1. Ti4Ga2CN (space group P-3m1): PBEsol+DMFT largest lasting magnetic moment of any d shell in the paramagnetic regime 0.112 μB, largest instantaneous d-shell moment m_inst 1.558 μB, quasiparticle mass renormalisation 1.174
2. orthorhombic HfZr2TiN4 (space group #47): GAM formation energy from the elements -1.01 eV per atom
3. trigonal Sr3STe2 (space group #164): GGA-PBEsol static relative permittivity 12.0
4. tetragonal HfV5Sn2 (space group #115): MS-B86bl (remark: doubtful: it includes the strain energy of another functional's geometry) formation energy from the elements -0.09 eV per atom
5. rhombohedral Pb2Cd2S3Se (space group #166): GGA-PBEsol atomic volume 23.1 Å³/atom
6. trigonal SrSbAsO6 (space group #149): r2SCAN meta-GGA ρ 5.195 g/cc, ⟨dNN⟩ 1.940 Å, length of lattice vector a 5.088 Å, unit cell dimension c 5.421 Å, average nearest-neighbor distance at the 6-coordinate Sr site 2.537 Å
7. orthorhombic Cr2InB2 (space group #65): PET-OMat-S (machine-learned potential) atomic volume 10.9 Å³/atom
8. Mg2Hg5S7 (space group R3m), +4.5% shear strain between [0001] and [1-100]: HSE06 hybrid DFT (remark: without LO-TO splitting) highest Γ-point phonon frequency 380 cm⁻¹
9. orthorhombic W2RuNi (space group #25), uniaxial [001] strain of -1%: r2SCAN meta-GGA longest W–X distance (X = first-shell neighbor) 2.763 Å, mean ε_trans 0.309 %
10. cubic NaMgHgSb (space group #216): mTASK hole conductivity effective mass (directional harmonic mean) 0.163 m_e
11. B19 TiAu martensite, (100)-plane biaxial strain: -3%, cell clamped out of plane: TPSS electronic density of states near the Fermi level (within about 0.2 eV) 0.875 states/eV per atom, mean Fermi velocity ⟨vF⟩ 3.205 10⁵ m/s, spin polarisation of the electronic states near the Fermi level 13.45 %, highest spin magnetic moment among all atomic sites 0.667 μB; vs experiment: unstrained TiAu (orthorhombic Pmma): ordered moment = 0.15 μB (for Ti, neutron diffraction)
12. orthorhombic MgCdSSe (space group #25), +0.8% (010) biaxial strain: PET-MAD-S 1.6+D3(BJ) (machine-learned potential) lattice thermal conductivity at 300 K, averaged over x, y and z 9.414 W/m-K, Tr(κL)/3 at 300 K with zero isotopic mass variance 9.811 W/m-K